Computed values

r2SCAN gives tetragonal Sr19O20 (#85) a bulk modulus of 78 GPa.
r2SCAN gives interstitial hydrogen (H(i)) in hexagonal vanadium manganese silicide (VMnSi4) (#181) a H binding energy (one added atom) of -1.75 eV, a volume occupied by a single inserted H atom of 4.4 Å^3 and a change in total magnetization of the cell upon insertion of one H atom of 1 μB.
r2SCAN gives the (001) surface of triclinic Co-Sn compound Co2Sn13 (#2) (spin-unpolarized) a surface energy per unit area of 0.45 J m⁻².
r2SCAN+rVV10 gives Hg2CdS3 (Cmc21) a total magnetic moment per atom of 0.00 Bohr magnetons per atom.
r2SCAN, without spin-orbit coupling, over all directions gives orthorhombic ordered Ge0.75Si0.25O2 (#65) an electron effective mass m* of 0.32 mₑ.
r2SCAN+rVV10 gives Li2ZnO2 (P63/mmc) a mass per unit volume of 3.90 g cm⁻³, a decomposition energy (negative if stable) of 63 meV per atom and an atomization energy per atom of 3.95 eV per atom.
r2SCAN gives hexagonal titanium tantalum tungsten nitride (Ti2Ta3W2N8) (#187) a total magnetic moment per atom of 0.00 Bohr magnetons per atom.
PBE0 predicts that monoclinic calcium magnesium palladium oxide (Ca24Mg7PdO32) (#12) has a mass per unit volume of 3.55 g cm⁻³ and a decomposition energy (negative if stable) of 96 meV per atom.
r2SCAN+rVV10 predicts that tetragonal Hg2GeTe4 (#82) has a shear modulus of 16 GPa and an elastic modulus of 42 GPa.
r2SCAN predicts that Ti3BO (Pmn21) has a total magnetic moment per atom of 0.00 Bohr magnetons per atom.
HSE06 predicts that MnAl2O5 (C2/c) has a computed E_gap of 3.10 eV.
HSE06+D3 predicts that hexagonal GeS (germanium monosulfide) (#186) has a volume per atom of 26.2 Å³/atom. Experiment gives GeS (Pnma) a volume of 20.48 Å³/atom (diffraction).
r2SCAN gives monoclinic tungsten cobalt boride (W4CoB4) (#12) an E_form of -0.41 eV per atom.
r2SCAN gives the (110) surface of tetragonal CaSrBaH2S2 (#107) (remark: may be polar) a surface energy per unit area of 0.79 J m⁻².
r2SCAN predicts that monoclinic CuY15Ba32O48F16 (#8) has an E_form of -3.41 eV per atom.
r2SCAN gives the (0001) surface of trigonal titanium lead carbide (Ti4Pb2C3) (#164) a vacuum work function of 4.66 eV.
r2SCAN+rVV10 predicts that CsAgZrTe2S (Pnma) has a volume per atom of 30.6 Å³/atom.
r2SCAN gives the (11-23) surface of rhombohedral Ta2Ga2PbSr3O12 (#148) (remark: perhaps lowered by a distortion) a surface energy per unit area of 1.30 J m⁻².
LDA gives the (101) surface of orthorhombic Zr-In-Ga-Sn compound Zr5In7Ga5Sn3 (#22) a surface energy per unit area of 1.20 J m⁻².
r2SCAN gives orthorhombic cobalt silicide (Co3Si) (#47) a total magnetic moment per atom of 1.08 Bohr magnetons per atom.
evGW0 from r2SCAN gives CaSb2Br2 (R-3m) a lowest direct quasiparticle bandgap at the evGW₀ level of 2.53 eV.
QSGW with the vertex predicts that trigonal TiHgTeO6 (#149) has an Eg (QSGW with vertex corrections) of 3.75 eV and a vertex-corrected QSGW direct band gap of 4.60 eV.
r2SCAN+U gives monoclinic Ni3V2O8 (nickel orthovanadate) (#14) a computed E_gap of 2.92 eV. Experiment gives Ni3V2O8 (Kagome staircase, commensurate antiferromagnetic state, Cmce) a band gap of 2.35 eV (single crystal, 1.6 K, optical absorption).
r2SCAN+rVV10 gives tetragonal calcium lead sulfide (CaPbS2) (#141) a volume per atom of 24.7 Å³/atom.